First-principles data

Q: What does PET-OMat-S (machine-learned potential) give for Pt$_3$Cd$_3$ZnSn [Pmm2, No. 25] (remark: without LO-TO splitting)?
A: The top zone-centre optical mode is 188 cm⁻¹.

Q: What does WC give for a 2D slab of tungsten(IV) selenide (+0.5% biaxial strain in its plane)?
A: The calculated smallest direct gap is 1.470 eV.

Q: What does DFT-LDA give for La2RuSbO6 [Fm-3m]?
A: The formation enthalpy is -2.2 eV per atom.

Task: estimate the PBEsol+D3 result for Zn$_7$S$_5$Se$_2$ [I-4m2, No. 119] (+2.25% shear strain between [001] and [100]).
Answer: hole eff. mass (directional harmonic avg.) 0.366 m_0

Q: What does DFT (PBEsol) give for anti-CdI2-type dititanium monoxide (-1.5% biaxial strain in the (0001) plane)?
A: The electronic DOS in a window of about ±0.2 eV centered on the Fermi energy is 0.367 states/eV per atom.

Q: What does LAK give for ordered Ge$_{0.5}$Si$_{0.5}$O$_2$ [R-3m, No. 166]?
A: The calculated E$_{gap}$ is 4.7 eV.

Task: estimate the GFN1-xTB (tight binding) result for SnSi$_2$Ge$_3$ [P3m1, No. 156] (at 2 GPa).
Answer: average volume per atom 24 Å^3/atom

Task: estimate the HSE06@PBE result for cubic zinc(II) selenide (+2% biaxial strain in the (001) plane, other dimensions held).
Answer: calculated smallest direct gap 2.129 eV
Experiment gives unstrained ZnSe (F-43m) a band gap of 2.67 eV (300 K, direct).

Q: What does optB88-vdW give for ordered Al$_{0.5}$Ga$_{1.5}$O$_3$ [Cm, No. 8] (+1.5% biaxial strain in the (001) plane)?
A: The calculated smallest direct gap is 2.538 eV.
Experiment gives Al0.5Ga1.5O3 (alloy, monoclinic beta, C2/m) a band gap of 5.15 eV (film, XPS energy loss onset).

Task: estimate the MACE-MPA-0 (machine-learned potential) result for La$_2$NiO$_4$ [Fmmm, No. 69].
Answer: average volume per atom 14 Å^3/atom
When La2NiO4 (Cmce) is measured, the volume is 13.44 Å³/atom (diffraction).

Q: What does HSE06@PBE give for defect chalcopyrite HgGa2Se4 [I-4]?
A: The calculated E$_{gap}$ is 1.8 eV.
In the lab, it shows a band gap of 1.95 eV (defect chalcopyrite, 298 K).

Q: What does DFT-LDA give for Zr$_2$TiSSe$_5$ [Cm, No. 8]?
A: The electronic DOS in a window of about ±0.2 eV centered on the Fermi energy is 0.113 states/eV per atom.

Q: What does PBEsol+D3 give for ordered Mg$_{0.4}$Zn$_{0.6}$O [R3m, No. 160] (-3% uniaxial strain along [0001], other dimensions held)?
A: The effective mass of electrons is 0.23 m_0.

Q: What does DFT (PBEsol) give for PbSn [F222, No. 22] (-1% biaxial strain in the (100) plane)?
A: The average volume per atom is 29 Å^3/atom.

Task: estimate the DFT (PBEsol) result for HfCrN$_2$ [P-3m1, No. 164].
Answer: average volume per atom 10 Å^3/atom

Task: estimate the SevenNet-l3i5 (machine-learned potential) result for SmCo2Al3 [P6/mmm] (+0.5% biaxial strain in the (0001) plane).
Answer: energy difference ΔE with respect to the unstrained lattice 0.448 meV atom⁻¹ and ⟨σ$_∥$⟩ (tension positive) 0.878 GPa

Task: estimate the PBE0@PBE result for Cd8S2Se3Te3 [Pm].
Answer: calculated E$_{gap}$ 1.5 eV

Task: estimate the CHGNet 0.3.0 (machine-learned potential) result for antifluorite Rb2Se [Fm-3m].
Answer: bulk modulus K 18 GPa

Q: What does r2SCAN meta-GGA give for Mo$_2$Al$_3$ [I4/mmm, No. 139]?
A: The electronic DOS in a window of about ±0.2 eV centered on the Fermi energy is 0.455 states/eV per atom.

Q: What does DFT (PBEsol) give for Hf$_2$ZrNbO$_8$ [Pmm2, No. 25] (+1% uniaxial strain along [100]) (remark: doubtful)?
A: The electronic DOS in a window of about ±0.4 eV centered on the Fermi energy is 0.255 states/eV per atom.

Task: estimate the r2SCAN meta-GGA result for rock-salt lead(II) selenide.
Answer: melting temperature T$_m$ 1304 K
As measured, it has a melting point of 1076 °C (NaCl type).

Task: estimate the r2SCAN+D3(BJ) result for ordered Hf$_{0.25}$Zr$_{0.75}$Se$_2$ [P-4m2, No. 115].
Answer: formation enthalpy -1.3 eV per atom

Task: estimate the DFT (PBEsol) result for ordered Si$_{0.5}$Ge$_{0.5}$ [R-3m, No. 166] (+3% uniaxial strain along [11-20]) (remark: doubtful: the gap is so narrow that the bands may be crossed or inverted).
Answer: calculated smallest direct gap 0.160 eV

Q: What does DFT (PBE) give for B2 CoFe?
A: The elastic-constant Debye temperature T$_D$ is 490.9 K.

Task: estimate the SCAN result for a 2D slab of aluminium monosulfide (on the lattice of GaS).
Answer: E$_{vac}$ − E$_{CBM}$ 3.9 eV

Task: estimate the PBE+D3(BJ) result for ordered MoSe$_{1.5}$Te$_{0.5}$ [P3m1, No. 156] (-1.2% uniaxial strain along [11-20]).
Answer: avg. transverse strain ε$_T$ 0.222 %

Task: estimate the GFN1-xTB (tight binding) result for a 2D slab of platinum(IV) selenide (remark: without LO-TO splitting).
Answer: top zone-centre optical mode 218 cm⁻¹

Q: What does DFT (PBEsol) give for InGa$_3$Al$_3$P$_7$ [Cm, No. 8]?
A: The calculated E$_{gap}$ is 1.4 eV.

Task: estimate the DFT (PBEsol) result for Pt$_5$Al$_3$ [Pbam, No. 55] (-1.2% biaxial strain in the (001) plane).
Answer: longest Pt–X distance (X = first-shell neighbor) 3.177 Å and strain perpendicular to the (001) plane 1.397 %

Q: What does DFT (PBE) give for PbSiGe$_2$ [P-4m2, No. 115]?
A: The formation enthalpy is 0.2 eV per atom.

Q: What does DFT (PBE) give for AgBiGe2P4 [I-4] (+2% biaxial strain in the (001) plane, other dimensions held)?
A: The mean NN distance is 2.474 Å, the shortest P–neighbor distance in the first coordination shell is 2.392 Å and the longest P–X distance (X = first-shell neighbor) is 2.844 Å.

Task: estimate the DFT (PBE) result for ZrNb$_2$V$_3$N$_6$ [P3m1, No. 156] (+2% uniaxial strain along [0001]).
Answer: calculated E$_{gap}$ 0.0 eV